First-principles data

| Formula | Space group | System | Functional | Computed energy gap [eV] | expt. |
|---|---|---|---|---|---|
| α-cristobalite SiO2 | - | - | HSE06@PBE | 7.33 | SiO2 (phase not stated): band gap 9.0 eV (indirect) |
| monoclinic CoGe(100) | No. 12 | 5.8 Å slab | DFT-PBE | 0.00 | bulk CoGe (P213): band gap 0 eV (metallic, no gap) |